* Pt2NiCo4Ru (R-3m, rhombohedral): DFT-PBEsol magnetic moment 1.16 Bohr magnetons per atom
* Ni5CoO8 (F-43m, cubic), +2% biaxial strain in the (111) plane: HLE17 magnetic moment 0.76 Bohr magnetons per atom
* C7H7ClO4 (P-1), at 1 GPa: HSE06+D3(BJ) (remark: doubtful: the cell isn't fully relaxed) volume per atom 9.6 A^3/atom; vs observed: C7H7ClO4 (P-1) at ambient pressure: volume 10.36 Å³/atom (120 K, diffraction)
* TlCs3F4 (R3m, rhombohedral): DFT-HSE06 lattice constant a 8.541 Å, c lattice constant 10.40 Å, ρ 5.151 g/cm³, nearest-neighbor distance averaged over all atoms 2.722 Å
* Sn3Ni4CoY2 (P-4m2, tetragonal): DFT-PBEsol (remark: doubtful) magnetic moment 0.21 Bohr magnetons per atom
* Cr4BC (I422, tetragonal), +0.8% biaxial strain in the (001) plane: MACE-MPA-0 (machine-learned potential) strain energy Es 2.457 meV/atom, average in-plane stress (tensile positive) 5.467 GPa
* Au2TlKI4 (I222, orthorhombic), -3.6% biaxial strain in the (010) plane, other dimensions held: DFT-PBEsol (remark: doubtful) electron effective mass 0.66 m₀
* Sc4AsTe4 (C2/m, monoclinic): DFT-HSE06 heat of formation -1.49 eV/atom
* MnP-type VS, -0.8% biaxial strain in the (010) plane: DFT-r2SCAN theoretical band gap 0.00 eV
* ZnPt2CaSi (P4/nmm, tetragonal): DFT-PBEsol wavenumber of the lowest-lying optical phonon at the Brillouin zone centre (negative if imaginary) 56.60 1/cm
* ScAgGe2 (P4/nmm): PET-MAD-S 1.6 (machine-learned potential) heat of formation -0.35 eV/atom
* Rb4AgH5 (R-3m): vdW-DF2 (remark: doubtful: it includes the strain energy of another functional's geometry) heat of formation -0.09 eV/atom
* NbLu3O7 (Cmcm, orthorhombic), on the lattice of La3NbO7: DFT-r2SCAN (remark: doubtful) electron effective mass 1.05 m₀
* Co6NbTi (Fm-3m, cubic): vdW-DF2 ν_VRH 0.270, longitudinal acoustic velocity (polycrystalline average) 6.340 km/s, S-wave velocity of the polycrystalline material 3.557 km/s, Debye characteristic temperature from elastic data 508.5 K
* YZrPt2 (P4/mmm): DFT-PBEsol Debye characteristic temperature from elastic data 216.0 K
* NiNb (P4/mmm, tetragonal): DFT-PBEsol R(589 nm) 61.13 %, index of refraction at 589 nm 2.254, Im(ñ) at 589 nm 3.551, index of refraction at 193 nm 1.016, Im(ñ) at 193 nm 2.585
* CrCu3 (Pmmn), -1% biaxial strain in the (001) plane: DFT-r2SCAN electronic density of states near the Fermi level (within about 0.2 eV) 0.440 states/eV per atom, largest local magnetic moment (spin contribution) 3.599 μB
* TiAl2MnO6 (R3, rhombohedral), +1% biaxial strain in the (0001) plane: rigid-ion Morse (force field) (remark: not the ground state) strain energy Es 2.683 meV/atom, average in-plane stress (tensile positive) 4.374 GPa
* ZrTaHf (I4mm, tetragonal): DFT-PBEsol heat of formation 0.14 eV/atom
* VGa3O7 (R3m, rhombohedral): DFT-PBEsol theoretical min. direct gap 3.319 eV
* HfNiAl (P-62m): DFT-PBEsol electronic density of states near the Fermi level (within about 0.2 eV) 0.422 states/eV per atom
* LuScGa2O6 (P-3): DFT-PBEsol theoretical band gap 2.70 eV
* PtLaSbO6 (P312, trigonal): HSE06+BSE (remark: doubtful) Eb (lowest direct exciton) 1.831 eV
* HfPdPtAl (F-43m): SCAN electronic density of states near the Fermi level (within about 0.2 eV) 0.484 states/eV per atom, avg. Fermi velocity vF 5.592 10⁵ m/s
* ZnPd4La (P-6m2, hexagonal): SevenNet-0 (machine-learned potential) Debye characteristic temperature from elastic data 213.4 K
* TaMoTiC3 (P3m1, trigonal), at 4 GPa: DFT-r2SCAN electronic density of states near the Fermi level (within about 0.2 eV) 0.380 states/eV per atom
* HgPbSe2 (C2/m, monoclinic): DFT-r2SCAN ρ 8.868 g/cm³, nearest-neighbor distance averaged over all atoms 2.930 Å, lattice constant a 13.95 Å, b 4.208 Å, c lattice constant 7.295 Å, conventional unit cell angle β 98.45 °
* Al4Co3Ru (P4/mmm, tetragonal): DFT (LDA) heat of formation -0.68 eV/atom
* BaO4 (P2/m, monoclinic): r2SCAN+rVV10 electronic density of states near the Fermi level (within about 0.2 eV) 0.647 states/eV per atom
* Co6FeMn (Pmmm, orthorhombic): DFT-HSE06 magnetic moment 2.19 Bohr magnetons per atom
* ZnCaSrP2 (Cmc21, orthorhombic), -1% biaxial strain in the (001) plane: DFT-r2SCAN volume per atom 23.2 A^3/atom
* MnCo2 (I4/mcm, tetragonal): DFT-PBEsol ρ 8.869 g/cm³, nearest-neighbor distance averaged over all atoms 2.201 Å, lattice constant a 5.536 Å, c lattice constant 4.223 Å, mean Mn-site bond distance (CN = 10) 2.322 Å